Simulation summary

Compound, Space group, Case, Method, Result, measured
orthorhombic Na3Y(BO3)2, P212121, -, "r²SCAN, at 300 K with vibrations", volume at 300 K with vibrations by r2SCAN 12.42 Å³ per atom, Na3Y(BO3)2 (P21/c): volume = 12.17 Å³/atom (diffraction)
tetragonal CaLaRu4Si4, P4/mmm, -, r²SCAN, calculated band gap 0.00 eV, -
tetragonal NaIr2Si2, I4/mmm, -, PBEsol, energy of formation -0.58 eV/atom, -
tetragonal KRh2As2, I4/mmm, -, r²SCAN, phonon-limited resistivity at 300 K along the best direction in r2SCAN 16.84 μΩ cm; ratio of the highest to the lowest resistivity by direction in r2SCAN 8.58; phonon-limited resistivity at 77 K by Ziman's formula 3.87 μΩ cm; rise of the phonon-limited resistivity with temperature at 300 K in r2SCAN 0.36 % per K; Drude lifetime of the electrons at 300 K in r2SCAN 17.7 fs; plasma energy in r2SCAN 3.40 eV, -
tetragonal Cs2MgI2Cl2, I4/mmm, -, r²SCAN+rVV10 with independent particles and G0W0's gap, electronic permittivity by independent particles 2.92; Abbe number 48.1; spread of the onset of absorption between polarisations 0.13 eV; absorption coefficient at 230 nm 0.00 per μm, -
Sc3RhC4, Immm, element: Rh, "a learned potential, harmonic, on a structure that the potential relaxed and DFT didn't", "lowest optical phonon at Γ (negative if imaginary) by a learned potential 183 cm⁻¹; highest phonon at Γ without the LO shift by a learned potential 1090 cm⁻¹; lowest phonon among the waves that double the cell (negative if imaginary) by a learned potential -113 cm⁻¹; most imaginary phonon (negative, or 0 if there is none) by a learned potential -113 cm⁻¹; top of the phonon spectrum by a learned potential 1090 cm⁻¹", -
Li2TiF6, P42/mnm, -, "r²SCAN, of the electrons alone, at long wavelengths", refractive index 1.541; birefringence 0.022, -
BiI2Cl, C2/m, -, r²SCAN, "electron mass in the lightest direction 0.15 mₑ; electron mass in the heaviest direction 14.97 mₑ; density-of-states mass of the electrons 1.51 mₑ; electrons' distance to the next band at their edge 1.23 eV; electrons' least distance to the next band, among the states near their edge 0.44 eV; hole mass in the lightest direction 0.77 mₑ", -
LiClO2, P42/ncm, -, r²SCAN, electronic permittivity 2.58, -
rhombohedral BaMg4Sb2Te2, R-3m, -, rev-vdW-DF2, calculated band gap 1.01 eV, -
monoclinic Cs2Ge2Se5, C2/c, -, "r²SCAN+rVV10 with independent particles and HSE06's gap, at 589 nm", "birefringence at 589 nm, if that lies below the direct gap 0.046; refractive index at 589 nm, if that lies below the direct gap 2.36", -
PbInS2, R-3m, -, r²SCAN, net moment 0.00 μB/atom, -
rhombohedral Na5Mg2AlF12, R3, -, r²SCAN, energy of formation -3.42 eV/atom, -
rhombohedral CsSnH3, R3m, -, r²SCAN+rVV10, density 3.92 g/cm³; energy above competing phases 49 meV/atom; cohesive energy 2.39 eV/atom, -
cubic KBa7, Im-3m, -, "PBEsol, at 300 K with vibrations", volume at 300 K with vibrations by PBEsol 60.49 Å³ per atom, -
rhombohedral BiAlBr6, R3, "temperature: 300, bands: hse06, carriers: holes, doping: 19", "strained cells' levels (r²SCAN, without spin-orbit coupling)", holes' deformation potential 1.7 eV, -